- seifertite (SiO2) [Pbcn]: DD-RSH-CAM calculated direct gap Eg,dir 9.933 eV [experiment: SiO2 (P42/mnm): optical gap 8.75 eV (single crystal, 290 K, optical absorption threshold)]